Computed values

Pt2S3 [R-3m, rhombohedral]
functional: rev-vdW-DF2
net magnetic moment μ: 0.00 Bohr magnetons per atom

Ag2GeS3 [Cmc21]
functional: r²SCAN+rVV10
rigidity modulus: 13 GPa
Young's modulus E: 36 GPa

Y3GaN2 [P63/mmc]
functional: r2SCAN
net magnetic moment μ: 0.00 Bohr magnetons per atom

BaSrNBr [R3m]
functional: r2SCAN
rigidity modulus: 23 GPa
Young's modulus E: 60 GPa

Ag2Al2Te3Se [C2, monoclinic]
functional: the RPA on the volume (on r²SCAN's orbitals)
RPA atomic volume: 28.98 Å3/atom

LuAuIn [P-62m, hexagonal]
functional: r2SCAN
atomic volume: 21.8 Å3/atom

α-Sr2VO4 [I4/mmm, tetragonal]
functional: a test of r²SCAN+U's magnetic order (no splitting calculated)
remark: not an altermagnet
mean AM spin splitting at the HSE06 level: 0.000 eV

BaSnF6 [R-3, rhombohedral]
functional: AFQMC on the volume (with the RPA's size correction)
B0 (AFQMC): 50 GPa
volume from auxiliary-field quantum Monte Carlo: 14.40 Å3/atom
relative change in cell volume on going from DFT to auxiliary-field QMC: 1.4 %

Mg2TeSe [R3m]
functional: r²SCAN+rVV10
atomic volume: 29.6 Å3/atom

MnFe2Co3 [P4/mmm, tetragonal]
functional: revTPSS
maximum local magnetic moment: 3.04 Bohr magnetons
μ0M: 2.39 T
abs(P(EF)): 37 %
magnetic energy difference ΔE = E_other − EFM (lowest-energy other order): 147 meV per magnetic atom

SbTeSe [C2/m, monoclinic]
functional: the RPA on formation and cohesion (on r²SCAN's orbitals)
RPA cohesive energy: 2.57 eV atom⁻¹
energy of formation from the elements within the RPA: -0.13 eV atom⁻¹

K2SrBe2F8 [R-3m, rhombohedral]
functional: diffusion Monte Carlo on cohesion (with LDA's fixed nodes)
DMC cohesive energy: 4.99 eV atom⁻¹

Hg8Se7S [F-43m]
functional: r²SCAN+rVV10
net magnetic moment μ: 0.00 Bohr magnetons per atom

MnAu7 [I4/mmm]
functional: r2SCAN
rigidity modulus: 27 GPa
Young's modulus E: 76 GPa

Mg8ZnN6 [Fmmm]
functional: r2SCAN
net magnetic moment μ: 0.00 Bohr magnetons per atom

Sr2NiMoO6 [I4/m]
functional: r²SCAN+U
K0: 152 GPa

Fe5Sn7 [I4mm, tetragonal]
functional: r2SCAN
atomic volume: 19.5 Å3/atom

CaPtIn2 [Cmcm, orthorhombic], (010) surface plane
functional: r2SCAN
work function Φ: 3.03 eV

CaNbO4 [P-1, triclinic]
functional: HSE06
calculated VBM–CBM gap: 4.71 eV

Cr3Ge [Pm-3n]
functional: PBEsol
net magnetic moment μ: 0.00 Bohr magnetons per atom

Tb3Rh7Si4 [C2/m, monoclinic], (11-2) surface plane
functional: r2SCAN
surface formation energy: 1.82 J m-2

Sr3Ni4In4 [I-43m]
functional: LDA
rigidity modulus: 31 GPa
Young's modulus E: 81 GPa

FeGa [R-3m, rhombohedral]
functional: r²SCAN with spin-orbit coupling in second variation
orbital magnetic moment of the most magnetic atom (r2SCAN): 0.063 Bohr magnetons

chalcopyrite ZnSiAs2 [I-42d]
functional: r2SCAN
mass density: 4.71 g/cc
energy relative to competing phases: -106 meV/atom
E_coh: 3.25 eV atom⁻¹
measured: density = 4.7 g/cm³ (chalcopyrite)

Cs2BeO2 [P21/c]
functional: HSE06
calculated VBM–CBM gap: 4.13 eV

YMoFe11 [Imm2, orthorhombic]
functional: r2SCAN
maximum local magnetic moment: 2.95 Bohr magnetons
μ0M: 1.74 T
abs(P(EF)): 7 %
magnetic energy difference ΔE = E_other − EFM (lowest-energy other order): 64 meV per magnetic atom
measured: YMoFe11 (alloy, I4/mmm): ordered moment = 2 μB (for Fe, 6 K, neutron powder diffraction); YMoFe11 (tetragonal, I4/mmm): saturation magnetisation = 1.12 T

Mg3GaN [Pm-3m, cubic]
functional: r2SCAN
E_form: -0.45 eV atom⁻¹

Li8PtO6 [R-3, rhombohedral]
functional: HSE06
calculated VBM–CBM gap: 4.02 eV

Cs2PdH6 [Fm-3m, cubic], reaction: release_H2
functional: the RPA on a reaction (on r²SCAN's orbitals)
reaction energy for H2 release in the random phase approximation: -0.13 eV per molecule

Co2TiSi [Fm-3m]
functional: the RPA on formation and cohesion (on r²SCAN's orbitals)
remark: from ferromagnetic hcp Co and hcp Ti
energy of formation from the elements within the RPA: -0.539 eV atom⁻¹
measured: formation enthalpy = -245 kJ/mol, or -0.636 eV per atom (give or take 0.018, at 298 K, by direct synthesis calorimetry)

Y2MoO6 [P212121]
functional: r2SCAN
atomic volume: 12.9 Å3/atom
measured: Y2MoO6 (C2/c): volume = 12.70 Å³/atom (diffraction)

K2PdAs2 [Cmcm, orthorhombic]
functional: G0W0 from HSE06 with spin-orbit coupling
signed inversion gap at the G0W0 level (negative when bands are inverted): 1.61 eV
G0W0 class margin: 1.61 eV